{"compound": "Be₃Se₄Zn", "space_group": "P-43m", "system": "at 10 GPa", "method": "DD-r²SCANH", "calculated smallest direct gap [eV]": 3.846}
{"compound": "ε-InSe", "system": "ε_[0001] = -3%, uniaxial", "method": "DFT (r2SCAN)", "calculated smallest direct gap [eV]": 0.644, "observed": "unstrained InSe (P-6m2): band gap = 1.31 eV (4 K, near-band-edge photoluminescence peak)"}
{"compound": "AlGa₃N₄", "space_group": "Cm", "method": "DFT-PBEsol", "calculated smallest direct gap [eV]": 0.797, "observed": "AlGa3N4 (alloy, P63mc): band gap = 3.95 eV (film, 106 nm, 300 K, spectroscopic ellipsometry)"}
{"compound": "Cd₃Hg₃S₂Se₄", "space_group": "P3m1", "method": "B3LYP", "calculated smallest direct gap [eV]": 0.771}
{"compound": "PbSe₃Te₂Zn₄", "space_group": "Cm", "system": "lattice fixed to that of PbCd₄Te₂Se₃", "method": "hybrid DFT (HSE06)", "calculated smallest direct gap [eV]": 1.994}
{"compound": "Al₂AsBP₂", "space_group": "I-4m2", "method": "hybrid DFT (HSE06)", "calculated smallest direct gap [eV]": 1.638}
{"compound": "AsClO", "space_group": "P4/nmm", "method": "RS-DDH", "calculated smallest direct gap [eV]": 3.421}
{"compound": "AsBaN₄P", "space_group": "Cc", "method": "hybrid DFT (HSE06)", "calculated smallest direct gap [eV]": 4.024}